Calculations on triclinic SnGe2SiO8 (P-1) with SevenNet-l3i5+D3(BJ) (machine-learned potential) yield an incompressibility of 220 GPa.
Calculations on rhombohedral InGaSSe (R3m) with SevenNet-0+D3(BJ) (machine-learned potential) yield a C44 of 7.13 GPa.
Experiment gives bulk In0.8Ga0.2P (alloy, F-43m) a band gap of 1.54 eV (single crystal, 300 K, direct, absorption). Calculations on rhombohedral ordered In0.8Ga0.2P(11-20) (R3m) (6.1-Å-thick slab) with HSE06+D3(BJ)-ATM yield a calculated band gap Eg of 1.3 eV.
Measurements on the (100) surface of Ga2O3 (C2/m) find an electron affinity of 4 eV (single crystal, (100) face, photoemission spectroscopy). Calculations on β-Ga2O3(100) (C2/m) (6.0-Å-thick slab) with LDA yield an electron affinity (EA) of 5.2 eV.
Calculations on 3R-CuRhO2(10-10) (3.6-Å-thick slab) with PBE yield an average nearest-neighbor distance ⟨dNN⟩ of 1.841 Å, a vertical distance between the film's topmost and bottommost nuclei of 2.978 Å and a closest atom–atom distance of 1.800 Å.
Calculations on monoclinic BaZrAl4Si3Ge (Pm) with PBE (remark: doubtful: the k-mesh, or the interpolation on it, may be too coarse) yield a density of electronic states g(E) within roughly 0.4 eV on either side of the Fermi level of 0.371 states/eV per atom.
Calculations on orthorhombic PtPdGeSi(100) (Pmn21) (7.2-Å-thick slab) with WC yield a work function φ of 4.7 eV.
With MACE-MPA-0 (machine-learned potential), we obtain for trigonal ordered Mg0.875Zn0.125S (P3m1) an enthalpy of mixing ΔH_mix from the P63mc end members ZnS and MgS of 3.857 meV/atom.